Calculated properties

Crystal & Space group & System & measured & Method & Remark & Result \\
\hline
Sc3GeN2 & P63/mmc & - & - & DFT-r2SCAN & - & formation enthalpy -1.73 eV atom⁻¹ \\
WRu$_{2}$Pt & #38 & -3% biaxial strain in the (001) plane & - & HSE12s & - & computed band gap 0.00 eV \\
In$_{2}$Ga$_{3}$AsSb$_{4}$ & #160 & - & - & DFT (LDA) & - & computed band gap 0.00 eV \\
CoPt$_{2}$Pd & #123 & on the lattice of CoPt2Ni & - & WC & doubtful & magnetocrystalline anisotropy energy (positive for an easy axis) 1.153 meV atom⁻¹; E$_{MCA}$/V (easy axis positive) 14.19 MJ/m³ \\
orthorhombic caesium lead bromide & #62 & - & - & SOGGA11-X & - & computed band gap 5.28 eV \\
TiMoPt4Ag2 & P-4m2 & on the lattice of TiMoCo4Ag2 & - & DFT-r2SCAN & - & electronic density of states near the Fermi level (within about 0.2 eV) 1.015 states/eV per atom \\
lithium metaplumbate (Li$_{2}$PbO$_{3}$) & #36 & - & - & HSE06@PBE & - & computed direct gap E$_{g}$,dir 2.531 eV \\
CrCo$_{2}$PdN & #123 & +0.8% uniaxial strain along [001] & - & DFT-PBEsol & - & R(589 nm) 60.60 %; refractive index at 589 nm 3.003; 589 nm extinction coefficient 3.803; refractive index at 193 nm 1.385; 193 nm extinction coefficient 2.173 \\
YCuO3 & R-3c & - & - & DFT-PBEsol & - & electronic density of states near the Fermi level (within about 0.2 eV) 0.245 states/eV per atom \\
Ti$_{3}$MnS$_{6}$ & #148 & - & - & PBEsol+SOC & - & electronic density of states near the Fermi level (within about 0.2 eV) 0.439 states/eV per atom; maximum local spin moment 2.808 μB; maximum absolute site-resolved orbital moment m$_{orb}$ 0.016 μB \\
NbV$_{2}$As & #63 & - & - & DFT-r2SCAN & - & theoretical density 7.475 g/cc; mean nearest-neighbour distance 2.506 Å; unit-cell parameter a 3.370 Å; cell parameter along the b axis 9.442 Å; cell length c 7.531 Å; average distance from the As site to its 9 nearest neighbors 2.537 Å \\
δ′-dititanium nitride & - & - & volume 12.58 Å³/atom (diffraction) & PET-OMAD-S (machine-learned potential) & - & mean atomic volume 12.3 Å³ per atom \\
FeSeSN3Cl2 & P-1 & - & - & rev-vdW-DF2 & doubtful & formation enthalpy 0.07 eV atom⁻¹ \\
BeMg$_{6}$Te$_{7}$ & #146 & - & - & r2SCAN-L & - & mean atomic volume 31.5 Å³ per atom \\
In3AlN2As2 & Pmm2 & - & - & PET-OMAD-S (machine-learned potential) & - & formation enthalpy -0.07 eV atom⁻¹ \\
Hf2Cu2PbSiAs2 & P-4m2 & - & - & DFT-r2SCAN & - & electronic density of states near the Fermi level (within about 0.2 eV) 0.121 states/eV per atom; Hill shear modulus 64.47 GPa; E$_{VRH}$ 164.2 GPa; elastic constant C$_{11}$ 220.2 GPa; elastic constant C$_{12}$ 81.75 GPa; elastic constant C$_{13}$ 79.53 GPa \\
CaRuPb$_{2}$O$_{6}$ & #148 & +4.5% uniaxial strain along [1-100] & - & DFT (LDA) & - & computed band gap 0.00 eV \\
WPtCu & #107 & - & - & OFR2 & - & formation enthalpy 0.07 eV atom⁻¹ \\
HfTiMoPd & #99 & +1.2% biaxial strain in the (001) plane & - & PBEsol+DMFT & - & computed band gap 0.00 eV \\
triclinic double perovskite strontium magnesium molybdenum oxide & - & - & optical gap 2.7 eV (at room temperature, from the onset of optical absorption) & DFT-r2SCAN & - & computed direct gap E$_{g}$,dir 2.631 eV \\
Sr$_{6}$Pt$_{2}$Au & #162 & +1.2% biaxial strain in the (0001) plane & - & PET-MAD-S 1.6 (machine-learned potential) & - & E$_{strain}$ 1.547 meV atom⁻¹; average in-plane stress (tensile positive) 0.521 GPa \\
RbLiPb2S3 & Cm & - & - & DFT-HSE06 & - & mean atomic volume 33.4 Å³ per atom \\
Mn$_{2}$Au$_{4}$Ag$_{3}$ & #12 & - & - & DFT-HSE06 & - & electronic density of states near the Fermi level (within about 0.2 eV) 0.242 states/eV per atom; electron spin polarization in an energy window around E$_{F}$ -11.22 %; maximum local spin moment 4.598 μB \\
scandium dioxide (ScO$_{2}$) & #12 & +1.2% biaxial strain in the (001) plane & - & DFT-HSE06 & - & computed direct gap E$_{g}$,dir 5.457 eV; E$_{strain}$ 2.915 meV atom⁻¹; average in-plane stress (tensile positive) 3.633 GPa \\
LaRuPb & P4/nmm & on the lattice of LaRuGe & - & r2SCAN+rVV10 & - & electronic density of states near the Fermi level (within about 0.2 eV) 0.901 states/eV per atom \\
ScBiH$_{2}$ClI$_{3}$ & #156 & - & - & r2SCANh & - & computed band gap 1.37 eV \\
barium molybdate(VI) (BaMoO$_{4}$) & #88 & at 16 GPa & - & DFT-HSE06 & - & conduction-band effective mass 1.71 m_e \\
Ba$_{2}$CoCuN & #123 & - & - & r2SCAN+rVV10 & - & electronic density of states near the Fermi level (within about 0.2 eV) 0.443 states/eV per atom \\
platinous sulfide (PtS) & #84 & +1% biaxial strain in the (100) plane & unstrained PtS (P42/mmc): optical gap 1.4 eV (at an unstated temperature, by diffuse reflectance) & DFT (LDA) & doubtful: the gap is so narrow that the bands may be crossed or inverted & computed direct gap E$_{g}$,dir 0.090 eV \\
MnFe$_{2}$PtNi$_{2}$ & #12 & - & - & DFT-PBEsol & - & unit-cell parameter a 8.155 Å; cell parameter along the b axis 3.615 Å; cell length c 5.122 Å; theoretical density 11.10 g/cc; mean nearest-neighbour distance 2.523 Å; conventional unit-cell parameter β 108.2 deg \\
double perovskite MgLa$_{2}$GeO$_{6}$ & - & -1% biaxial strain in the (0001) plane & - & DFT-r2SCAN & - & mean atomic volume 11.6 Å³ per atom \\
Pt$_{2}$Pd$_{3}$Si$_{4}$ & #156 & - & - & mBEEF & - & formation enthalpy -0.39 eV atom⁻¹ \\